First-principles data

Within optB86b-vdW, Heusler Co2FeGe in Fm-3m is found to have a volume of 11.5 Å³ per atom.

Within PET-OMATPES (a learned potential that was trained on r²SCAN), at its own relaxed structure and not DFT's, full-Heusler Rh2MnSn is found to have a volume of 15.3 Å³ per atom. As measured, it has a volume of 15.27 Å³/atom (diffraction).

KLuW2O8 in C2/c was studied in revPBE, where its volume equals 13.8 Å³ per atom. Measurements on it find a volume of 12.78 Å³/atom (293 K, diffraction).

scheelite-type BaWO4 in I41/a was studied in RPBE, where its volume equals 18.3 Å³ per atom.

Within PBE, vacancy-ordered double perovskite Rb2TeBr6 in Fm-3m is found to have a volume of 38.0 Å³ per atom.

V5Si3 in I4/mcm was studied in r²SCAN+D3, where its volume equals 12.6 Å³ per atom. Experiment gives it a volume of 13.21 Å³/atom (diffraction).

Within optB88-vdW, MAX-phase V2GeC is found to have a volume of 11.9 Å³ per atom.

Within PBEsol, hcp Mg in P63/mmc is found to have a volume of 22.5 Å³ per atom. Measurements on it find a volume of 23.79 Å³/atom (diffraction).

Within B3LYP, cubic Laves phase HfZn2 is found to have a volume of 17.1 Å³ per atom. As measured, it has a volume of 16.34 Å³/atom (diffraction).

HoIr2 in Fd-3m was studied in HSE06+D3, where its volume equals 16.9 Å³ per atom. In the lab, it shows a volume of 17.51 Å³/atom (diffraction).

LuCo3 in R-3m was studied in PBE+D3, where its volume equals 13.6 Å³ per atom.

Within PBE0, C15 TaCo2 is found to have a volume of 13.6 Å³ per atom. Experiment gives it a volume of 12.59 Å³/atom (diffraction).